revPBE+D3(BJ) run on MgZnO2 (R-3m), +1% biaxial strain in the (0001) plane finished: volume = 9.7 Å^3/atom
PBE+U run on Ca3CrO4F (I4/mcm) finished: volume = 13.1 Å^3/atom
DFT-PBE run on greenockite (cadmium sulphide), -1.6% biaxial strain in the (0001) plane (remark: without LO-TO splitting) finished: maximum zone-center phonon frequency (no LO-TO splitting) = 288 1/cm [observed: CdS (F-43m): highest zone-centre phonon = 246 cm⁻¹ (film, 4.1 nm, 100 K, in situ resonant Raman)]
DFT (LDA) run on boron nitride, 2D form finished: calculated bandgap energy = 4.61 eV
rigid-ion Morse (force field) run on monoclinic Sn3GeO8 (P2/m, No. 10) finished: volume = 11.3 Å^3/atom
DFT-PBEsol run on Fe2Pt3Ni3 (P4mm), +1% uniaxial strain along [001] finished: a-axis lattice constant = 3.726 angstrom, lattice constant c = 7.264 angstrom, density = 14.37 g/cm^3, nearest-neighbor distance averaged over all atoms = 2.527 angstrom, d_min(Fe–first shell) = 2.462 angstrom, maximum distance from Fe to its first-shell neighbors = 2.757 angstrom
MACE-MPA-0 (machine-learned potential) run on orthorhombic H3AlS3 (P212121, No. 19) finished: ΔE_f = -0.46 eV/atom
PET-OMat-S+D3(BJ) (machine-learned potential) run on MgZnCl4 (P2/m) finished: volume = 21.7 Å^3/atom